* Ni6Sn6Y (P6/mmm): r²SCAN atomic volume 16.6 Å³/atom
* GaAl3O6 (P2): GGA-PBE atomic volume 9.1 Å³/atom
* CCl2N2S2 (Pbca): rev-vdW-DF2 atomic volume 19.1 Å³/atom
* C49 Si2Zr: r²SCAN atomic volume 16.8 Å³/atom; vs experiment: volume 16.71 Å³/atom (diffraction)
* Br6K2Tc (P4/mnc): r²SCAN+rVV10 atomic volume 30.1 Å³/atom
* o-N4Zr3: r²SCAN atomic volume 11.8 Å³/atom; vs experiment: N4Zr3 (I-43d): volume 10.94 Å³/atom (diffraction)
* BBeCo (Pmn2_1): GGA-PBEsol atomic volume 8.2 Å³/atom
* VO (Cmcm): r²SCAN+U+rVV10 atomic volume 9.9 Å³/atom; vs experiment: VO (Fm-3m): volume 8.57 Å³/atom (diffraction)
* CsCaFe4As4 (P4/mmm): r²SCAN atomic volume 21.3 Å³/atom
* SrCaPd (Pnma): r²SCAN atomic volume 29.8 Å³/atom
* CaCeS2 (R-3m): GGA-PBE atomic volume 23.5 Å³/atom
* BFe2O12P3 (P6_3/m): r²SCAN+U atomic volume 11.6 Å³/atom; vs experiment: volume 11.52 Å³/atom (293 K, diffraction)
* sulphotsumoite (Bi3STe2): vdW-DF-cx atomic volume 31.4 Å³/atom
* B2Ca2O5 (P-1): r²SCAN atomic volume 12.2 Å³/atom; vs experiment: B2Ca2O5 (P21/c): volume 12.04 Å³/atom (diffraction)
* CsVF6 (R-3): r²SCAN atomic volume 17.0 Å³/atom
* Li2MgS2 (P-3m1): r²SCAN atomic volume 16.1 Å³/atom